Calculated properties

formula & space group & case & theory & remark & result & measured \\
\hline
WNi & P4/mmm & - & DFT-PBEsol & - & Debye temperature from elastic constants 387.9 K & - \\
Au2CuIn3Sn6 & P3m1, trigonal & - & DFT-PBEsol & - & mean atomic volume 24.4 Å3/atom & - \\
Fe4YZr & F-43m, cubic & - & DFT-PBEsol & - & formation energy per atom -0.20 eV per atom & - \\
Cd3CoFeO6 & R-3c, rhombohedral & - & DFT (r2SCAN) & - & max. atomic spin moment m_s 4.060 Bohr magnetons & - \\
SnSe (tin selenide) & - & nanosheet, in-plane ε_xx = ε_yy = -1% & DFT-PBE & - & electron affinity 3.42 eV & - \\
ZrHf3O8 & Immm & - & DFT (r2SCAN) & - & mean atomic volume 12.5 Å3/atom & - \\
Al2O6SrZr & P4/mmm, tetragonal & - & DFT (r2SCAN) & - & density 5.456 g/cm³; average nearest-neighbour interatomic distance 1.979 Å; cell parameter a 3.683 Å; cell length c 7.376 Å; average of the 12 shortest interatomic distances from the Sr site 2.718 Å & - \\
HfN3P & Amm2, orthorhombic & - & DFT (r2SCAN) & - & K_0 185 GPa & - \\
cubic perovskite lead titanate & - & input space group Pmmm, No. 47 & hybrid DFT (HSE06) & - & computed E_g^dir 2.736 eV & - \\
InS & R3m & - & DFT (LDA) & - & softest optical mode frequency at q = 0 (negative if unstable) 46.98 cm⁻¹ & - \\
CoSiV & Pnma, orthorhombic & (001) biaxial strain, ε_∥ = +1%, ε_⊥ = 0 & DFT-PBE & - & electronic DOS in a window of about ±0.4 eV centered on the Fermi energy 0.817 states/eV per atom; energy difference ΔE with respect to the unstrained lattice 3.385 meV/atom; mean in-plane stress (negative in compression) 4.518 GPa & - \\
CsPbBr2I & P4/mmm & +1.6% biaxial strain in the (100) plane, other dimensions held & DFT-PBEsol & doubtful & energy difference ΔE with respect to the unstrained lattice 3.340 meV/atom & - \\
MoN2Ti & Pmm2, orthorhombic & - & DFT-PBEsol & - & softest optical mode frequency at q = 0 (negative if unstable) 259.2 cm⁻¹ & - \\
Co2MoTa & Cmmm, orthorhombic & +2.4% [001]/[100] shear strain & DFT-PBE & - & computed band-gap energy 0.00 eV & - \\
Sn2Co & I4/mcm & - & DFT-PBEsol & - & electronic DOS in a window of about ±0.2 eV centered on the Fermi energy 0.499 states/eV per atom; orientationally averaged unscreened plasma frequency 4.527 eV; c-axis unscreened plasma energy 3.705 eV; ρ_0λ averaged over transport directions 13.85 10⁻¹⁶ Ω m²; in-plane ρ_0 × λ (⊥ c) 12.03 10⁻¹⁶ Ω m²; (ρλ)_c 19.82 10⁻¹⁶ Ω m² & - \\
alpha-Si3N4 & P31c & -3% uniaxial strain along [1-100] & DFT (r2SCAN) & - & energy difference ΔE with respect to the unstrained lattice 10.78 meV/atom; σ (uniaxial, tension positive) -10.79 GPa & - \\
GaInSeTe & Ima2, orthorhombic & - & DFT-PBE & - & formation energy per atom -0.39 eV per atom & - \\
LaO6Sc2Y & P4/mmm, tetragonal & - & DFT-PBEsol & - & density 5.387 g/cm³; average nearest-neighbour interatomic distance 2.155 Å; cell parameter a 3.996 Å; cell length c 7.988 Å; average of the 6 shortest interatomic distances from the Sc site 1.998 Å & - \\
TiSTe & P3m1 & - & r²SCAN+rVV10 & doubtful: it includes the strain energy of another functional's geometry & formation energy per atom -1.20 eV per atom & - \\
AlAs4Ga3 & P3m1, trigonal & at 3 GPa & HSEsol & - & computed E_g^dir 1.403 eV & Ga0.75Al0.25As (alloy, F-43m): band gap 1.81 eV (film, 300 K, direct, reflectivity) \\
GeSi5N8 & Pm & +1.6% biaxial strain in the (001) plane, other dimensions held & GFN1-xTB (tight binding) & - & computed band-gap energy 3.55 eV & - \\
Al3As2InP2 & Pmm2, orthorhombic & +0.8% [100] uniaxial strain & HSE06@PBE & - & computed band-gap energy 1.87 eV & - \\
ClF2V & P4/mmm, tetragonal & (110) biaxial strain, ε_∥ = +1.5%, ε_⊥ = 0 & DFT-PBE & - & average nearest-neighbour interatomic distance 2.076 Å; shortest Cl–neighbor distance in the first coordination shell 2.424 Å; distance from chlorine to the furthest atom in its first coordination sphere 2.424 Å & - \\
Ga2InN7Sc2Y2 & Imm2, orthorhombic & (010) biaxial strain, ε_∥ = +2%, ε_⊥ = 0 & DFT (r2SCAN) & - & conduction-band effective mass 0.21 m0 & - \\
WS2 & P63/mmc & - & GFN1-xTB (tight binding) & - & computed band-gap energy 1.85 eV & band gap 1.3 eV (single crystal, p-type) \\
MoO6Sr2Ti & I4/m, tetragonal & -4.5% [100] uniaxial strain & DFT-PBE & - & cell length c 8.043 Å; density 5.614 g/cm³; average nearest-neighbour interatomic distance 2.114 Å; shortest Sr–neighbor distance in the first coordination shell 2.682 Å; distance from strontium to the furthest atom in its first coordination sphere 2.930 Å; average lateral strain 1.287 % & - \\
PbZnSe2 & P3m1 & at 2 GPa & CHGNet 0.3.0 (machine-learned potential) & - & mean atomic volume 28.0 Å3/atom & - \\
Zn2SSe & R3m & - & DFT-PBE & without LO-TO splitting & top zone-centre optical mode 285 cm⁻¹ & - \\
Cl9In5 & R-3c, rhombohedral & at 6 GPa & HSE06@PBE & - & computed E_g^dir 2.902 eV & - \\
CdHgSeTe & P2221, orthorhombic & - & DFT-PBEsol & - & mean atomic volume 31.4 Å3/atom & - \\
In3O6Sc & R3, rhombohedral & in the In3GaO6 lattice & PBE+U & doubtful & hole effective mass (harmonic mean over directions) 1.853 m0 & - \\
GeTe (germanium telluride) & P63mc, hexagonal & - & DFT (LDA) & - & mean atomic volume 31.5 Å3/atom & GeTe (Fm-3m): volume 26.81 Å³/atom (diffraction) \\